Calculated properties

Task: estimate the PBEsol+U result for a neutral nickel vacancy (VNi) in UNiO4 (No. 74) (cell size N_atoms = 24) (remark: doubtful: the moment doesn't fit the electron count, so bands are partly filled on this k-mesh).
Answer: calculated largest eigenvalue gap in the neighborhood of the Fermi level 1.643 eV and calculated energy of the lowest unoccupied state relative to the highest occupied state 0.000 eV

Q: What does HSE06 hybrid DFT give for aluminum substituting for magnesium (AlMg) in MgPbSe2 (No. 160) (sublattice concentration 1/7)?
A: The calculated largest eigenvalue gap in the neighborhood of the Fermi level is 0.629 eV and the calculated energy of the lowest unoccupied state relative to the highest occupied state is 0.000 eV.

Task: estimate the HSE06 hybrid DFT result for aluminum substituting for lead (AlPb) (site 3 of 6) in Pb6SnSe4Te3 (No. 8) (sublattice concentration 1/18).
Answer: calculated largest eigenvalue gap in the neighborhood of the Fermi level 0.726 eV and calculated energy of the lowest unoccupied state relative to the highest occupied state 0.000 eV

Q: What does HSE06+D3(BJ) give for a neutral In interstitial in InGa7Te2Se6 (P3m1) (48-atom cell)?
A: The calculated largest eigenvalue gap in the neighborhood of the Fermi level is 0.532 eV and the calculated energy of the lowest unoccupied state relative to the highest occupied state is 0.000 eV.

Task: estimate the DFT (PBEsol) result for breyite (CaSiO3).
Answer: calculated largest eigenvalue gap in the neighborhood of the Fermi level 4.801 eV and calculated energy of the lowest unoccupied state relative to the highest occupied state 4.801 eV

Q: What does PBEsol+D3(BJ) give for MgZn3S2Se2 (Pm)?
A: The calculated largest eigenvalue gap in the neighborhood of the Fermi level is 1.700 eV and the calculated energy of the lowest unoccupied state relative to the highest occupied state is 1.700 eV.

Task: estimate the r2SCAN meta-GGA result for Hf substituting for Ga in wolframite-type GaTaO4 (P2/c) (25% Hf).
Answer: calculated largest eigenvalue gap in the neighborhood of the Fermi level 3.837 eV and calculated energy of the lowest unoccupied state relative to the highest occupied state 0.000 eV
Experimentally, undoped GaTaO4 (P2/c) has a band gap of 4.61 eV (powder, diffuse reflectance).

Q: What does DFT (PBEsol) give for iron substituting for germanium (FeGe) (site 1 of 2) in GeS2 (No. 43) (sublattice concentration 1/12) (remark: doubtful: it relaxed to a cell whose proportions differ from the given one's by over 8%)?
A: The calculated largest eigenvalue gap in the neighborhood of the Fermi level is 0.587 eV and the calculated energy of the lowest unoccupied state relative to the highest occupied state is 0.303 eV.
Measurements on undoped GeS2 (amorphous) find an optical gap of 3.15 eV.

Q: What does DFT-LDA give for boron substituting for silicon (BSi) in Cu2HgSiS2Se2 (No. 5) (sublattice concentration 1/4)?
A: The calculated largest eigenvalue gap in the neighborhood of the Fermi level is 0.214 eV and the calculated energy of the lowest unoccupied state relative to the highest occupied state is 0.000 eV.

Task: estimate the GW (G0W0 from r2SCAN) result for selenium substituting for phosphorus (SeP) (site 2 of 2) in RbP2H3O6 (No. 2) (sublattice concentration 1/4).
Answer: calculated largest eigenvalue gap in the neighborhood of the Fermi level 4.334 eV and calculated energy of the lowest unoccupied state relative to the highest occupied state 4.334 eV

Task: estimate the DFT (PBEsol) result for Te substituting for P (site 3 of 4) in In5AlP4As2 (Pm) (1 in 16).
Answer: calculated largest eigenvalue gap in the neighborhood of the Fermi level 0.422 eV and calculated energy of the lowest unoccupied state relative to the highest occupied state 0.000 eV

Q: What does r2SCAN+D3(BJ)-ATM give for barium substituting for rubidium (BaRb) in RbLaMo2O8 (No. 126) (sublattice concentration 1/4)?
A: The calculated largest eigenvalue gap in the neighborhood of the Fermi level is 3.951 eV and the calculated energy of the lowest unoccupied state relative to the highest occupied state is 0.000 eV.

Task: estimate the HSE12 result for germanium substituting for selenium (GeSe) in NaCl-type MgSe (sublattice concentration 1/27) (remark: doubtful).
Answer: calculated largest eigenvalue gap in the neighborhood of the Fermi level 0.679 eV and calculated energy of the lowest unoccupied state relative to the highest occupied state 0.679 eV
In experiments on undoped MgSe (zincblende, F-43m), the band gap is 4.0 eV.

Task: estimate the HISS result for delafossite CuAlO2 (No. 166).
Answer: calculated largest eigenvalue gap in the neighborhood of the Fermi level 4.426 eV and calculated energy of the lowest unoccupied state relative to the highest occupied state 4.426 eV

Task: estimate the HSE06 hybrid DFT result for a neutral oxygen vacancy (VO) (site 3 of 3) in BiGaO3 (No. 26) (cell size N_atoms = 30).
Answer: calculated largest eigenvalue gap in the neighborhood of the Fermi level 2.091 eV and calculated energy of the lowest unoccupied state relative to the highest occupied state 2.091 eV

Q: What does HSE06 hybrid DFT give for Si substituting for Ga (site 3 of 8) in Ga8As7Sb (Pm) (1 in 16)?
A: The calculated largest eigenvalue gap in the neighborhood of the Fermi level is 0.958 eV and the calculated energy of the lowest unoccupied state relative to the highest occupied state is 0.000 eV.

Task: estimate the r2SCANh result for a neutral manganese vacancy (VMn) (site 1 of 2) in Rb2Mn3S4 (No. 12) (cell size N_atoms = 36) (remark: not the ground state).
Answer: calculated largest eigenvalue gap in the neighborhood of the Fermi level 1.515 eV, total magnetic moment per cell 53 μB and highest spin magnetic moment among all atomic sites 4.394 μB

Q: What does DFT (PBEsol) give for cobalt substituting for magnesium (CoMg) in MgTa2O6 (No. 136) (sublattice concentration 1/4) (remark: doubtful)?
A: The calculated largest eigenvalue gap in the neighborhood of the Fermi level is 0.477 eV.
Measurements on MgTa2O6 (P42/mnm) find an optical gap of 4.28 eV (at an unstated temperature, from the absorption edge in transmission, on a single crystal).

Q: What does r2SCAN0 give for M-GdTaO4?
A: The calculated largest eigenvalue gap in the neighborhood of the Fermi level is 6.577 eV, the calculated energy of the lowest unoccupied state relative to the highest occupied state is 6.577 eV and the highest spin magnetic moment among all atomic sites is 6.807 μB.

Q: What does HISS give for molybdenum substituting for tantalum (MoTa) in M-type YTaO4 (12.5% Mo-doped) (remark: doubtful)?
A: The calculated largest eigenvalue gap in the neighborhood of the Fermi level is 3.221 eV.
Measurements on undoped YTaO4 (C2/c) find an optical gap of 5.0 eV (single crystal, absorption edge from Tauc plots of polarized transmittance).

Q: What does DFT-LDA give for P substituting for O in a sheet of MoTlOCl4 (1 in 4) (remark: doubtful)?
A: The calculated largest eigenvalue gap in the neighborhood of the Fermi level is 0.670 eV.

Task: estimate the DD-r2SCANH result for calcium substituting for barium (CaBa) in Ba2BiI (No. 166) (sublattice concentration 1/14).
Answer: calculated largest eigenvalue gap in the neighborhood of the Fermi level 1.863 eV and calculated energy of the lowest unoccupied state relative to the highest occupied state 1.863 eV

Task: estimate the HSE06 hybrid DFT result for S substituting for N (site 1 of 3) in SrMg2CrN4 (Pmn21) (1 in 16).
Answer: calculated largest eigenvalue gap in the neighborhood of the Fermi level 2.006 eV, calculated energy of the lowest unoccupied state relative to the highest occupied state 2.006 eV, total magnetic moment per cell 1 μB and highest spin magnetic moment among all atomic sites 0.844 μB

Task: estimate the HSE06+D3(BJ) result for gallium substituting for selenium (GaSe) in AgSe2NbO7 (No. 63) (sublattice concentration 1/8).
Answer: calculated largest eigenvalue gap in the neighborhood of the Fermi level 1.558 eV, calculated energy of the lowest unoccupied state relative to the highest occupied state 1.082 eV, total magnetic moment per cell 1 μB and highest spin magnetic moment among all atomic sites 0.410 μB
As measured, undoped AgSe2NbO7 (Cmcm) has a band gap of 3.12 eV (powder, 295 K, diffuse reflectance).